DFT results

Compound & Space group & System & Theory & Remark & Volume [Å³ per atom] & experiment \\
\hline
Mg2Zn5O7 & R3m & - & r²SCAN & - & 11.9 & - \\
PdPtGe & Amm2, orthorhombic & - & GGA-PBEsol & - & 15.0 & - \\
PbZnSeTe & R3m, rhombohedral & - & SevenNet-0 (machine-learned potential) & - & 34.1 & - \\
TaNb$_{2}$C$_{3}$ & P-6m2, hexagonal & - & GGA-PBE & - & 11.6 & - \\
Cd$_{3}$Zn$_{3}$S$_{5}$Se & Cm, monoclinic & - & PET-OMAD-S (machine-learned potential) & - & 22.4 & - \\
wurtzite indium monoantimonide & P6$_{3}$mc, hexagonal & - & revPBE+D3(BJ) & - & 34.7 & InSb (F-43m): volume 34.12 Å³/atom (diffraction) \\
YAlO3 & R-3 & - & DFT-LDA & - & 10.9 & YAlO3 (P63/mmc): volume 12.34 Å³/atom (diffraction) \\
Au8S & Immm & - & GGA-PBEsol & - & 18.7 & - \\
dicobalt germanide & Pnma, orthorhombic & - & r²SCAN & doubtful & 11.4 & - \\
Cu$_{2}$Mn$_{3}$SbO$_{8}$ & R-3m, rhombohedral & - & PBE+U & - & 11.9 & - \\
PbAl$_{2}$HfO$_{6}$ & P4/mmm, tetragonal & at 4 GPa & GGA-PBEsol & - & 9.9 & - \\
rutile MgF2 & P42/mnm & -2% biaxial strain in the (001) plane & GGA-PBE & - & 11.0 & unstrained MgF2 (P42/mnm): volume 10.88 Å³/atom (diffraction) \\
B$_{4}$AlNAs$_{4}$ & R3m, rhombohedral & - & GFN1-xTB (tight binding) & - & 12.8 & - \\
α-gallium(III) arsenate & - & - & GGA-PBEsol & - & 13.8 & volume 13.63 Å³/atom (293 K, diffraction) \\
In2AlN3 & P-3m1 & at 8 GPa & GGA-PBE & - & 11.0 & - \\
hexagonal diamond elemental silicon & - & - & GGA-PBEsol & - & 20.1 & Si (Fd-3m): volume 20.02 Å³/atom (diffraction) \\
TiRuIr$_{2}$Si$_{8}$ & P2/m, monoclinic & at 4 GPa & GGA-PBEsol & - & 14.9 & - \\
α-copper indium selenide & - & (001) in-plane biaxial strain of +0.75% & GGA-PBEsol & - & 24.2 & unstrained CuInSe2 (I-42d): volume 24.26 Å³/atom (diffraction) \\
NaBiSe$_{2}$ & P4/mmm, tetragonal & - & GGA-PBEsol & - & 25.3 & - \\
CdSn5O6 & Pmm2 & -3% biaxial strain in the (001) plane & PBE+D3(BJ) & - & 16.3 & - \\
HfZrO4 & P-4m2 & -3% biaxial strain in the (100) plane & MACE-MPA-0 (machine-learned potential) & - & 11.2 & - \\
Ni$_{4}$HfZrSi$_{4}$ & Cmmm, orthorhombic & +0.5% uniaxial deformation along [010] & GGA-PBEsol & - & 13.3 & - \\
BaSrHfZrO6 & Pmmm & +1% uniaxial strain along [001] & GGA-PBEsol & - & 14.3 & - \\
WMoS$_{3}$Se & P3m1, trigonal & +1.5% uniaxial deformation along [1-100] & PBE+D3(BJ) & - & 18.1 & - \\
HfTaTi6Si8 & Pmm2 & - & SevenNet-l3i5 (machine-learned potential) & - & 15.3 & - \\
Cd$_{2}$AsCl & P3m1, trigonal & - & PW91 & - & 31.0 & - \\
ZrTi$_{7}$N$_{4}$ & Amm2, orthorhombic & -1% uniaxial deformation along [001] & RPBE & - & 13.1 & - \\
ordered GaTe0.25Se0.25S0.5 & P3m1, trigonal & +1.6% (0001) biaxial strain & SevenNet-0+D3(BJ) (machine-learned potential) & - & 24.7 & - \\
GeBi$_{3}$SbS$_{7}$ & P3m1, trigonal & - & rev-vdW-DF2 & - & 25.1 & - \\
Ir$_{2}$Al$_{9}$ & P2$_{1}$/c, monoclinic & - & SevenNet-0 (machine-learned potential) & - & 16.4 & volume 16.23 Å³/atom (diffraction) \\
Sr$_{2}$ZrRuO$_{6}$ & Amm2, orthorhombic & at 2 GPa & GGA-PBEsol & - & 12.9 & - \\
AlNbRu$_{6}$ & P4/mmm, tetragonal & - & GGA-PBEsol & - & 13.9 & - \\